DFT results

[SevenNet-l3i5 (machine-learned potential)] Nb2O5 (niobium pentoxide) [C2/m]: volume = 19.0 Å³/atom; vs lab value: Nb2O5 (C2/c): volume 11.91 Å³/atom (diffraction)
[PBE+D3(BJ)] Ga4TeSe3 [P3m1], +2.4% uniaxial strain along [11-20]: volume = 26.3 Å³/atom
[revPBE] GaAlP2 [P3m1]: volume = 21.2 Å³/atom
[PBE] Ge2Si3 [R3m]: volume = 21.6 Å³/atom
[PBE] PdNiGe2 [P2_1/m], (010) plane strained biaxially by +3%: volume = 15.4 Å³/atom
[PBE] In5GaAlN7 [R3m], (0001) plane strained biaxially by -1.2%: volume = 14.4 Å³/atom
[PBEsol] M'-type dysprosium tantalate, (010) plane strained biaxially by +2%: volume = 12.5 Å³/atom; vs lab value: unstrained DyTaO4 (P2/c): volume 12.36 Å³/atom (diffraction)
[PET-MAD-S 1.6+D3(BJ) (machine-learned potential)] Zn4S2SeTe [P3m1], P3m1 site ordering, fraction of unlike pairs = 30%: volume = 22.1 Å³/atom
[EAM (force field)] D023 ZrAl3 [I4/mmm], +2% biaxial strain in the (001) plane: volume = 18.5 Å³/atom; vs lab value: unstrained ZrAl3 (I4/mmm): volume 17.34 Å³/atom (diffraction)
[MACE-MPA-0+D3(BJ) (machine-learned potential)] CsNbWO6 [Imma]: volume = 16.1 Å³/atom
[r²SCAN+rVV10] wurtzite boron phosphide: volume = 11.6 Å³/atom; vs lab value: BP (F-43m): volume 11.77 Å³/atom (diffraction)
[PBE] Fe2Co3Ag3 [P4mm]: volume = 13.9 Å³/atom
[PBEsol] Cd3BiO8 [R-3m]: volume = 17.4 Å³/atom
[MACE-MPA-0 (machine-learned potential)] Ba2RuTaO6 [P4/mmm]: volume = 14.0 Å³/atom
[PBE+D3(BJ)] CaGa2As2 [R-3m]: volume = 23.0 Å³/atom
[LDA] Cu2SSe [P3m1], +1.5% biaxial strain in the (0001) plane: volume = 17.6 Å³/atom